DFT results

crystal & symmetry & system & method & remark & result & experiment \\
\hline
calcite-type InBO$_3$ & - & - & GGA-PBE & - & lowest Γ-point phonon frequency excluding acoustic modes (imaginary reported as negative) 148.4 cm-1; average high-frequency dielectric constant 3.688; zero-frequency electronic refractive index (directional average) 1.921; Δn (n$_e$ − n$_o$) -0.140 & refractive index = 1.8782 (at 589.3 nm, in the basal plane, minimum-deviation prism) \\
SnZnO$_2$ & P4mm, tetragonal & - & rVV10 & - & computed band gap E$_g$ 1.43 eV & - \\
SnSi2GeO8 & C2 & +3.6% uniaxial strain along [010] & r²SCAN & without LO-TO splitting & highest Γ-point phonon frequency 1102 cm-1 & - \\
KAlMo$_2$O$_8$ & P$\bar{3}$m1, trigonal & +2.4% (0001) biaxial strain & LDA & doubtful & directional harmonic mean hole mass ⟨1/m$_h$*⟩⁻¹ 2.916 m₀ & - \\
Mg$_3$Zn$_2$CdO$_6$ & P31m, trigonal & - & PBEsol+U & without LO-TO splitting & highest Γ-point phonon frequency 549 cm-1 & - \\
B2 RuAl & Pm$\bar{3}$m, cubic & - & GGA-PBEsol & - & volume per atom 13.2 A^3/atom & volume = 13.39 Å³/atom (diffraction) \\
SnSiO$_4$ & Cmmm, orthorhombic & - & SCAN & - & formation energy from the elements -2.31 eV atom⁻¹ & - \\
rutile (TiO$_2$) & - & - & GGA-PBE & - & crystal density 4.149 g/cm3; mean NN distance 1.959 angstrom; lattice constant a 4.644 angstrom; length of lattice vector c 2.964 angstrom; mean distance between the titanium site and the 6 closest atoms 1.974 angstrom & density = 4.26 g/cm³ (rutile, white pigment), a = 4.592 Å (rutile, ceramic, XRD) \\